DFT (LDA) predicts that CrPbO<sub>4</sub> (space group No. 65) has a magnetic moment of 0.33 μB/atom.
DFT-r2SCAN predicts that Li<sub>4</sub>Co<sub>3</sub>TeO<sub>8</sub> (space group No. 166) has a magnetic moment of 0.56 μB/atom.
DFT (LDA) gives La<sub>2</sub>CoMnO<sub>6</sub> (space group No. 225) a magnetic moment of 0.40 μB/atom. As measured, La2CoMnO6 (P21/c) has a saturation moment per atom of 0.568 μB (powder, 5 K, vibrating-sample magnetometry at 5 T).
rev-vdW-DF2 gives WVSeTe<sub>3</sub> (space group No. 156) (-1.2% (0001) biaxial strain) a magnetic moment of 0.14 μB/atom.
DFT-PBE gives NiPt (space group R-3m) (spins alternating (11-20) planes) a magnetic moment of 0.00 μB/atom. In the lab, Ni0.5Pt0.5 (alloy, Fm-3m) shows a saturation moment per atom of 0.22 μB (average moment per atom).
DFT-r2SCAN gives Sr<sub>2</sub>TiRuO<sub>6</sub> (space group No. 123) (4.5 GPa) a magnetic moment of 0.20 μB/atom.
DFT (LDA) predicts that MnVAs2Br2 (space group Pm) has a magnetic moment of 0.30 μB/atom.
RPBE gives Ca<sub>2</sub>FeTaO<sub>6</sub> (space group No. 87) (remark: not the ground state) a magnetic moment of 0.50 μB/atom.